C3H6AgClN4 (Pnma): calculated and measured properties

Volume
- calculated, r2SCAN+rVV10: 10.7 Å³/atom
- expt.: 11.16 Å³/atom (100 K, diffraction)